According to PBE, the C_{As} defect in As4 B1 Ga3 (P-43m) (1 out of 16) has an a-axis length of 5.460 angstrom, a mean nearest-neighbor distance dNN of the dopant site of 1.613 angstrom and a volumetric strain based on volume per atom of -3.823 %.

At the PBE level, Ag1 I1 O4 (I-42m) (at a (001) biaxial strain of -1%, indices referred to the ordered structure's axes) shows an a-axis length of 5.168 angstrom and a c of 7.690 angstrom.

According to PBE, GeSc2Te4 (I-4m2) has an a-axis length of 5.910 angstrom, a c of 11.72 angstrom, a ρ of 5.461 g/cc, an average nearest-neighbor distance of 2.911 angstrom and an average distance from Ge to its 6 nearest neighbors of 2.962 angstrom.

According to r²SCAN+rVV10, brucite (H2MgO2) has an a-axis length of 3.134 angstrom, a c of 4.611 angstrom, a ρ of 2.469 g/cc, an average nearest-neighbor distance of 1.186 angstrom and an average interlayer spacing of 4.611 angstrom. Experimentally, it has a = 3.147, c = 4.769 Å (brucite, 299 K, X-ray diffraction) and a density of 2.39 g/cm³ (brucite, given as specific gravity).

According to r2SCAN, the I_{Te} defect (next to 2 Ga) in Al1 Ga1 S2 Te1 (Imm2) (1 out of 6) has an a-axis length of 7.100 angstrom, a cell length b of 7.353 angstrom, a c of 10.08 angstrom, an average distance from the dopant site to its 2 nearest neighbors of 2.648 angstrom and a volumetric strain based on volume per atom of 1.903 %.

At the PBEsol level, Ga1 In1 O3 (R3) shows an a-axis length of 5.346 angstrom, a c of 14.02 angstrom, a ρ of 6.675 g/cc, an average nearest-neighbor distance of 2.002 angstrom and an average distance from In to its 6 nearest neighbors of 2.197 angstrom.

At the PBEsol level, Ti substituting for In in InAlS3 (R3c) (1 in 6) shows an a-axis length of 6.269 angstrom, a c of 16.74 angstrom, an average distance from the dopant site to its 6 nearest neighbors of 2.465 angstrom and a volumetric strain based on volume per atom of -1.312 %.

At the PBE level, hafnon (hafnium silicate) shows an a-axis length of 6.646 angstrom and a c of 6.014 angstrom. Experiment gives it a = 6.571, c = 5.972 Å (zircon-type tetragonal, ceramic, 300 K, X-ray diffraction).

According to PBE+D3(BJ), the O_{Cl} defect in β-zirconium nitride chloride (1 out of 8) has an a-axis length of 3.590 angstrom, a c of 27.44 angstrom, an average distance from the dopant site to its 6 nearest neighbors of 2.398 angstrom and a volumetric strain based on volume per atom of -0.915 %.

According to PBEsol, the Ag_{Zn} defect in Mg1 O6 Si2 Zn1 (R3) (1 out of 4) has an a-axis length of 4.770 angstrom, a c of 13.86 angstrom, an average distance from the dopant site to its 3 nearest neighbors of 2.119 angstrom and a volumetric strain based on volume per atom of 1.850 %.

According to PBEsol, ordered Sc0.75In0.25N (R-3m) has an a-axis length of 3.207 angstrom and a c of 31.10 angstrom.

At the PBE level, the N_{O} defect (site 2 of 2) in barium zirconate (BaZrO3) (Cmmm) (8.33% N doping, +0.8% biaxial strain in the (110) plane) shows an a-axis length of 5.960 angstrom, a cell length b of 6.027 angstrom, a c of 4.262 angstrom, an average distance from the dopant site to its 2 nearest neighbors of 2.163 angstrom and a volumetric strain based on volume per atom of 0.200 %.

According to PBEsol, GeSi2N4 (Pm) has an a-axis length of 7.760 angstrom, a cell length b of 2.968 angstrom, a c of 7.769 angstrom, a ρ of 3.953 g/cc, an average nearest-neighbor distance of 1.755 angstrom and a cell angle beta (conventional cell) of 119.8 deg.

At the PBE level, Ag substituting for Zn in ZnSnO3 (R32) (25% Ag) shows an a-axis length of 5.406 angstrom, a c of 14.54 angstrom, an average distance from the dopant site to its 3 nearest neighbors of 2.236 angstrom and a volumetric strain based on volume per atom of 3.088 %.

At the PBE level, the Si_{Ga} defect in ordered In0.5Ga0.5N (P-4m2) (-2% biaxial strain in the (001) plane, 1/8 doping) shows an a-axis length of 3.312 angstrom, a c of 4.926 angstrom, an average distance from the dopant site to its 4 nearest neighbors of 1.797 angstrom and a volumetric strain based on volume per atom of -0.338 %.

According to r2SCAN, the Nb_{Zr} defect in Al1 C1 W1 Zr1 (P-6m2) (1 out of 8) has an a-axis length of 3.140 angstrom, a c of 13.89 angstrom, an average distance from the dopant site to its 3 nearest neighbors of 2.196 angstrom and a volumetric strain based on volume per atom of -1.021 %.

According to PBEsol, the Au_{Ag} defect in fcc silver (1 out of 27) (remark: doubtful: the cell may not be fully relaxed) has an a-axis length of 4.053 angstrom, an average distance from the dopant site to its 12 nearest neighbors of 2.869 angstrom and a volumetric strain based on volume per atom of 0.128 %.

According to PBEsol, a (110) thin film of Mo2 W1 (ca. 9 Å thick) has an a-axis length of 4.435 angstrom, a cell length b of 9.417 angstrom, an average nearest-neighbor distance of 2.649 angstrom and an out-of-plane distance between the outermost atoms of 6.529 angstrom.

According to PBE, Ga substituting for Si in Zn2SiO4 (I-42d) (1 in 4) has an a-axis length of 7.144 angstrom, a c of 6.641 angstrom, an average distance from the dopant site to its 4 nearest neighbors of 1.860 angstrom and a volumetric strain based on volume per atom of 2.428 %.

According to r2SCAN, the Ba_{Ac} defect in Ac3 In1 (P6_3/mmc) (1 out of 18) has an a-axis length of 7.746 angstrom, a c of 5.968 angstrom, an average distance from the dopant site to its 12 nearest neighbors of 3.846 angstrom and a volumetric strain based on volume per atom of 0.453 %.

According to PBEsol, AlInN2 (R3m) has an a-axis length of 3.298 angstrom and a c of 16.37 angstrom.

At the PBEsol level, the Hf_{V} defect in Co1 Si1 V1 (I-4m2) (-1% biaxial strain in the (001) plane (indexed on the ordered cell), 1 in 8) shows an a-axis length of 3.753 angstrom, a c of 5.496 angstrom, an average distance from the dopant site to its 4 nearest neighbors of 2.413 angstrom and a volumetric strain based on volume per atom of 1.656 %.

According to PBE, ordered Ga0.5Al0.5N (R3m) has an a-axis length of 3.164 angstrom, a c of 15.50 angstrom, a ρ of 4.622 g/cc, an average nearest-neighbor distance of 1.918 angstrom and a shortest interatomic distance d_min of 1.898 angstrom.

At the PBE level, the Au_{Pt} defect in Co1 Fe1 Ni1 Pt1 (Pmmm) (12.5% Au-doped, -1% (001) epitaxial strain ({001} in tetragonal indexing)) shows an a-axis length of 3.606 angstrom, a cell length b of 3.627 angstrom, a c of 3.790 angstrom, an average distance from the dopant site to its 12 nearest neighbors of 2.620 angstrom and a volumetric strain based on volume per atom of 0.450 %.

At the PBEsol level, the Bi_{Ge} defect in Ge1 O6 Si2 (C2) (1 out of 4) shows an a-axis length of 8.943 angstrom, a cell length b of 4.888 angstrom, a c of 5.559 angstrom, an average distance from the dopant site to its 4 nearest neighbors of 2.088 angstrom and a volumetric strain based on volume per atom of 3.493 %.

At the LDA level, Ga substituting for Co in FeCoC2O6 (R-3) (1 in 4) shows an a-axis length of 4.597 angstrom, a c of 14.37 angstrom, an average distance from the dopant site to its 6 nearest neighbors of 1.980 angstrom and a volumetric strain based on volume per atom of 0.098 %.

At the PBEsol level, the P_{Si} defect (site 3 of 5) in C6 Pb1 Si5 (Cm) (1 out of 10) shows an a-axis length of 16.54 angstrom, a cell length b of 3.171 angstrom, a c of 5.514 angstrom, an average distance from the dopant site to its 4 nearest neighbors of 1.880 angstrom and a volumetric strain based on volume per atom of -0.739 %.

At the r2SCAN level, the Ge_{Si} defect (next to 4 Co and 6 Ni) in Co1 Ni3 Si2 (Pmc2_1) (1 out of 8) shows an a-axis length of 3.658 angstrom, a cell length b of 7.022 angstrom, a c of 4.999 angstrom, an average distance from the dopant site to its 10 nearest neighbors of 2.432 angstrom and a volumetric strain based on volume per atom of 1.096 %.

At the PBEsol level, chalcopyrite magnesium silicon phosphide (I-42d) shows an a-axis length of 5.735 angstrom, a c of 10.07 angstrom, a ρ of 2.292 g/cc, an average nearest-neighbor distance of 2.322 angstrom and an average distance from P to its 2 nearest neighbors of 2.248 angstrom. In the lab, it shows a = 5.718 Å (chalcopyrite, 298 K) and a density of 2.3 g/cm³ (chalcopyrite, 298 K, X-ray).

According to PBEsol, the F_{O} defect (next to 1 Ge and 2 Hf) in hafnium germanate (HfGeO4) (Cmmm) ((010) biaxial strain ε∥ = -0.8% (ordered-cell indexing), 25% F) has an a-axis length of 6.448 angstrom, a cell length b of 6.635 angstrom, a c of 3.019 angstrom, an average distance from the dopant site to its 3 nearest neighbors of 2.077 angstrom and a volumetric strain based on volume per atom of -0.052 %.

According to PBE, the Ge_{In} defect in B1 In1 P2 (P-4m2) (1 out of 8) has an a-axis length of 3.582 angstrom, an average distance from the dopant site to its 4 nearest neighbors of 2.388 angstrom and a volumetric strain based on volume per atom of -1.333 %.

According to r2SCAN, the Cl_{Se} defect (next to 4 Pb and 2 Sn) in Pb1 Se5 Sn4 (I4/mmm) (dopant: Cl, 10%) (remark: doubtful: the k-mesh, or the interpolation on it, may be too coarse) has an a-axis length of 4.279 angstrom, an average distance from the dopant site to its 6 nearest neighbors of 3.112 angstrom and a volumetric strain based on volume per atom of 0.944 %.